Simulation summary

When conduction electrons in tetragonal C10H8CdN2O4S in P-42_1m is calculated with r2SCAN+SOC (remark: The electrons are so heavy that they may hop rather than move in bands, which the calculation assumes), the Seebeck coefficient (1e+18 cm⁻³ doping, 300 K) is -726 uV/K, the Seebeck coefficient (1e+19 cm⁻³ doping, 300 K) is -528 uV/K, the Seebeck coefficient (1e+20 cm⁻³ doping, 300 K) is -329 uV/K and the Seebeck coefficient (1e+21 cm⁻³ doping, 300 K) is -129 uV/K.

When Hf2TlC MAX phase is calculated with DFT (r2SCAN), the enthalpy of formation is -0.7 eV/atom.

When monoclinic ordered CdSiAs0.5P1.5 in C2 is calculated with DFT (r2SCAN) (remark: signs depend on the cell's orientation), the lattice-mediated part of the Pockels coefficient r32 is -0.02 pm/V, the lattice-mediated part of the Pockels coefficient r43 is 0.01 pm/V, the lattice-mediated part of the Pockels coefficient r12 is 0.04 pm/V, the lattice-mediated part of the Pockels coefficient r61 is 0.05 pm/V, the lattice-mediated part of the Pockels coefficient r41 is -0.13 pm/V and the lattice-mediated part of the Pockels coefficient r52 is -0.06 pm/V.

We ran r2SCAN+U on tetragonal CaMg14CoO16 in P4/mmm and found that its √⟨u_c²⟩ of O at 298 K is 0.066 Å and its O RMS displacement ⊥ c at 298 K is 0.065 Å.

We ran DFT (r2SCAN) on cubic Sc4Ru7Ge6 in Im-3m and found that its pressure coefficient of the highest-frequency mode is 3.0 cm-1/GPa, its γ_i of the highest-frequency mode is 1.90, its min. Grüneisen γ (modes ≥ 50 cm-1) is 1.1 and its bulk modulus (K) is 174 GPa.

When orthorhombic Mg2ZnSeS2 in Cmc2_1 is calculated with DFT (r2SCAN), the Raman shift Δν̃ of the most intense peak is 280 cm^-1, the percent of the area under the Raman spectrum due to the strongest band is 19, the Raman efficiency of the strongest peak is 16 ×10⁻⁹ per cm per sr, the total Raman efficiency S_tot is 86 ×10⁻⁹ per cm per sr and the mean ε_∞ is 4.44.

When tetragonal CaZnSi2N4 in I-4 is calculated with DFT (r2SCAN), the position of the strongest infrared absorption band is 704 cm^-1, the highest infrared intensity among the vibrational modes is 2950 km/mol, the total intensity of the IR-active modes is 9131 km/mol and the highest infrared-active longitudinal optical mode frequency is 999 cm^-1.

We ran DFT (r2SCAN) on rhombohedral BaGa2O(BO3)2 in R32 (remark: has imaginary modes) and found that its clamped-ion dielectric permittivity ε(∞) is 2.56, its refractive index n is 1.60, its Δn is 0.038, its reflectivity below the band gap is 0.053, its electronic polarisability is 15.4 Å³ per formula unit and its highest infrared-active longitudinal optical mode frequency is 1372 cm^-1.

Experiment gives BaF2 (cubic fluorite, Fm-3m) a band gap of 11.0 eV. When orthorhombic BaF2 is calculated with DFT (r2SCAN), the calculated band gap is 7.8 eV.

We ran DFT (r2SCAN) on orthorhombic Ho3Ag4Sn4 in Immm and found that its pressure coefficient of the highest-frequency mode is 4.5 cm-1/GPa, its γ_i of the highest-frequency mode is 1.99, its min. Grüneisen γ (modes ≥ 50 cm-1) is 1.7 and its bulk modulus (K) is 84 GPa.

We ran HSE06+SOC on holes in Au2TeS in Cm and found that its Seebeck coefficient (1e+18 cm⁻³ doping, 300 K) is -18 uV/K, its Seebeck coefficient (1e+19 cm⁻³ doping, 300 K) is -3 uV/K, its Seebeck coefficient (1e+20 cm⁻³ doping, 300 K) is 89 uV/K and its Seebeck coefficient (1e+21 cm⁻³ doping, 300 K) is 33 uV/K.

We ran r2SCAN+rVV10 on monoclinic Sn3Se2S2 in C2/m (evaluated at temperature T = 300 K) and found that its phonon frequency below which 50% of the heat is carried for a grain size of 100 nm is 43 cm^-1 and its phonon frequency below which 90% of the heat is carried for a grain size of 100 nm is 131 cm^-1.

We ran r2SCAN+rVV10 on trigonal Mg2Al2Se4S in P-3m1 and found that its √⟨u_c²⟩ of Mg at 298 K is 0.118 Å, its Mg RMS displacement ⊥ c at 298 K is 0.114 Å, its √⟨u_c²⟩ of Al at 298 K is 0.107 Å, its Al RMS displacement ⊥ c at 298 K is 0.100 Å, its √⟨u_c²⟩ of Se at 298 K is 0.106 Å and its Se RMS displacement ⊥ c at 298 K is 0.103 Å.

We ran DFT (r2SCAN) on orthorhombic KGd2CuS4 in Cmcm (evaluated at temperature T = 300 K) and found that its lattice thermal conductivity κ_L is 3.0 W/(m K), its isotopically pure lattice thermal conductivity is 3.0 W/(m K), its lattice thermal conductivity at a grain size of 100 nm is 2.0 W/(m K), its phonon thermal diffusivity D_ph is 1.8 mm²/s, its isochoric heat capacity per unit volume is 1.66 MJ/(m³ K) and its heat-capacity-weighted anharmonic linewidth-to-frequency ratio in percent is 2.1.

When tetragonal ordered Ga0.5Al0.5Sb in I-42d is calculated with DFT (r2SCAN), the 1D RMS atomic displacement (Al, 0 K) is 5.4 pm, the 1D RMS atomic displacement (Al, 300 K) is 10.3 pm, the 1D RMS atomic displacement (Ga, 0 K) is 4.5 pm, the 1D RMS atomic displacement (Ga, 300 K) is 10.4 pm, the 1D RMS atomic displacement (Sb, 0 K) is 3.9 pm and the 1D RMS atomic displacement (Sb, 300 K) is 9.6 pm.

We ran DFT (r2SCAN) on L12 TiAl3 in Pm-3m and found that its cell volume per atom is 15 Å³ per atom.

When monoclinic Bi12NiO20 in C2 is calculated with r2SCAN+U (remark: may be too low, without LO-TO splitting), the largest phonon frequency in the Brillouin zone is 633 cm^-1.

We ran HSE06+SOC on free holes in cubic ordered Ga0.75Al0.25P in P-43m and found that its Seebeck coefficient (1e+18 cm⁻³ doping, 300 K) is 530 uV/K, its Seebeck coefficient (1e+19 cm⁻³ doping, 300 K) is 335 uV/K, its Seebeck coefficient (1e+20 cm⁻³ doping, 300 K) is 163 uV/K and its Seebeck coefficient (1e+21 cm⁻³ doping, 300 K) is 47 uV/K.

We ran r2SCAN+rVV10 on tetragonal CoCrS2 in P-4m2 and found that its cell volume per atom is 18 Å³ per atom.

We ran DFT (r2SCAN) on monoclinic CaYAgSe3 in P2_1/m (evaluated at temperature T = 300 K) and found that its phonon frequency below which 50% of the heat is carried for a grain size of 100 nm is 40 cm^-1 and its phonon frequency below which 90% of the heat is carried for a grain size of 100 nm is 168 cm^-1.

We ran DFT (r2SCAN) on monoclinic LiLa(CN2)2 in P2_1/m and found that its root mean square displacement (RMSD) of C along the crystallographic a axis at 298 K is 0.095 Å, its b-axis RMS displacement of C at 298 K is 0.096 Å, its √⟨u_c²⟩ of C at 298 K is 0.085 Å, its root mean square displacement (RMSD) of N along the crystallographic a axis at 298 K is 0.107 Å, its b-axis RMS displacement of N at 298 K is 0.115 Å and its √⟨u_c²⟩ of N at 298 K is 0.093 Å.

Experimentally, CoSO4·H2O (C2/c) has a formation enthalpy of -1199 kJ/mol for CoH2SO5 (298.15 K, compiled experimental value). We ran r2SCAN+U on cobaltkieserite (CoSO4·H2O) and found that its enthalpy of formation is -1.4 eV/atom.

We ran r2SCAN+rVV10 on triclinic ZnInAlTe2Se2 in P1 and found that its largest phonon frequency in the Brillouin zone is 367 cm^-1, its highest LO phonon frequency at Γ is 367 cm^-1, its average phonon frequency is 151 cm^-1, its Debye temperature θ_D from the average phonon frequency is 290 K, its maximum phonon gap width Δω_max is 91 cm^-1 and its zero-point vibrational energy (ZPVE) is 28.1 meV/atom.

Measurements on ZrO2 (phase not stated) find an electronic permittivity of 4.8 (from refractive index squared), a refractive index of 2.2 (at 633 nm) and a size of the birefringence of 0.07. We ran DFT (r2SCAN) on orthorhombic-I ZrO2 and found that its clamped-ion dielectric permittivity ε(∞) is 5.08, its ionic part of the relative permittivity is 19.3, its refractive index n is 2.25, its Δn is 0.067, its reflectivity below the band gap is 0.148 and its electronic polarisability is 4.66 Å³ per formula unit.

When orthorhombic Ta3W in Immm is calculated with DFT (r2SCAN), the λ_ep is 0.53, the relative contribution of the three lowest phonon branches to λ is 36 %, the T_c is 1.5 K, the T_c^aniso is 1.7 K, the superconducting transition temperature from the McMillan formula is 1.7 K and the superconducting transition temperature from the Allen–Dynes formula is 1.7 K.

We ran r2SCAN+rVV10 on orthorhombic Nb4SiTe4 in Pbam (evaluated at temperature T = 600 K) and found that its 50% quantile of the κ_L-weighted phonon frequency distribution is 44 cm^-1 and its 90% quantile of the κ_L-weighted phonon frequency distribution is 169 cm^-1.

We ran DFT (r2SCAN) on trigonal CaCu2S2 in P-3m1 and found that its hole Fröhlich mass is 0.70 m_0 and its m_e* (Fröhlich model) is 0.22 m_0.

We ran HSE06+SOC on Sr3Ga2P4 in C2/c and found that its Seebeck coefficient α (undoped, direction of maximum σ, T = 900 K) is 618 uV/K, its zero-doping Seebeck coefficient at 900 K in the second most conductive principal direction is -136 uV/K and its S (undoped, third-best conducting axis, 900 K) is 43 uV/K.

We ran r2SCAN+U on rhombohedral CoPtF6 in R-3 (evaluated at temperature T = 300 K) and found that its phonon thermal conductivity along the a axis is 8.2 W/(m K), its b-axis lattice thermal conductivity is 8.2 W/(m K) and its c-axis phonon thermal conductivity k_ph is 11 W/(m K).

We ran HSE06+SOC on orthorhombic Ba2InSbS5 in Cmc2_1 and found that its 900 K thermoelectric power (TEP) without doping is -194 uV/K.

We ran DFT (r2SCAN) on tetragonal MgPdPt4Sb in P4/mmm and found that its ω_p (E ∥ a) is 4.8 eV and its c-axis plasma frequency is 4.8 eV.

When LiScSi2O6 in C2/c is calculated with DFT (r2SCAN), the electron Fröhlich coupling constant is 6.27 and the ⟨ħω_LO⟩ is 85 meV.